Task: estimate the DFT (PBE) result for Au1 Cr1 Te2 (P$\bar{3}$m1, #164).
Answer: density of states within about 0.2 eV of the Fermi level 0.354 states/eV per atom, mean Fermi velocity 5.222 10⁵ m/s, spin polarisation near the Fermi level 29.65 % and largest spin moment on one atom 3.220 μB

Q: What does DFT (PBE) give for ZnGeO$_{3}$ ilmenite (-1% axial strain in the [1$\bar{1}$00] direction)?
A: The mean electron effective mass is 0.22 m_e.

Task: estimate the PBE+D3(BJ) result for Pt1 Se2 (Pa$\bar{3}$, #205).
Answer: density 10.03 g/cm³, mean distance to the nearest neighbour 2.541 Å, lattice constant a 6.160 Å and shortest distance from Pt to another atom 2.541 Å
Experiment gives Pt1 Se2 (P-3m1) a density of 9.53 g/cm³.

Q: What does TPSS give for N3 Ti2 Zr1 (C2/m, #12) (+2.4% biaxial strain parallel to (010), zero out-of-plane strain)?
A: The density of states within about 0.4 eV of the Fermi level is 0.420 states/eV per atom.

Q: What does PBE+D4 give for anti-K2NiF4-type Ca$_{4}$Sb$_{2}$O (biaxial ε$_{∥}$ = -3%, (001) plane)?
A: The calculated smallest direct gap is 1.075 eV.

Task: estimate the r2SCAN meta-GGA result for Cs1 O8 P2 Sb1 (P$\bar{3}$, #147) (-1.6% axial strain in the [0001] direction).
Answer: hole mass (harmonic mean over directions) 2.327 m_e

Q: What does PW91 give for an atomically thin sheet of Hf1 O4 S1?
A: The ionization energy is 4.79 eV.

Task: estimate the DFT (PBE) result for Au1 Cl6 Cs2 Na1 (I4/mmm, #139).
Answer: volume 32.6 Å³/atom

Q: What does rigid-ion Morse (force field) give for Mg2 O3 Zn1 (P3m1, #156) (P3m1-type order, 17% pairs of dissimilar atoms)?
A: The energy relative to the P3m1 order with 33% unlike pairs is 0.165 meV/atom.

Q: What does DFT (PBE) give for Bi1 La1 (Fm$\bar{3}$m, #225) (in the LaSb lattice)?
A: The mean distance to the nearest neighbour is 3.273 Å and the mean distance from the Bi site to its 6 nearest neighbours is 3.273 Å.

Task: estimate the r2SCAN meta-GGA result for Hf1 O8 Ti3 (Cmmm, #65).
Answer: density 6.491 g/cm³, mean distance to the nearest neighbour 2.084 Å, lattice constant a 6.856 Å, lattice constant b 9.730 Å, lattice constant c 3.452 Å and mean distance from the Ti site to its 8 nearest neighbours 2.094 Å

Q: What does DFT (PBE) give for Mn1 O2 (P4$_{2}$nm, #102)?
A: The hole mass (harmonic mean over directions) is 2.103 m_e and the largest spin moment on one atom is 2.241 μB.
Experiment gives Mn1 O2 (P42/mnm) an ordered moment of 2.34 μB (for Mn).

Task: estimate the r2SCAN meta-GGA result for In5AlP6 (Cm) (+3% uniaxial strain along [001]).
Answer: hole mass (harmonic mean over directions) 0.207 m_e, energy relative to the unstrained cell 4.638 meV/atom and uniaxial stress, positive in tension 2.085 GPa

Q: What does DFT (PBEsol) give for Al1 As2 Ga1 (P$\bar{4}$m2, #115)?
A: The lowest optical phonon at the zone centre (negative if imaginary) is 58.16 cm⁻¹.

Task: estimate the r2SCAN meta-GGA result for Al2 Lu1 O6 Y1 (P$\bar{3}$m1, #164).
Answer: mean electron effective mass 0.40 m_e

Q: What does HSE06@PBE give for Ba2MoWO8 (I-4)?
A: The calculated band gap is 5.96 eV.